Computed values

## InGaPAs (space group Cm)
MACE-MPA-0 (machine-learned potential) results
formation energy from the elements: -0.28 eV atom⁻¹

## tetragonal WO3 (space group P4/ncc)
GGA-PBEsol results
formation energy from the elements: -2.19 eV atom⁻¹
experimental value: WO3 (P21/c): formation enthalpy -842.9 kJ/mol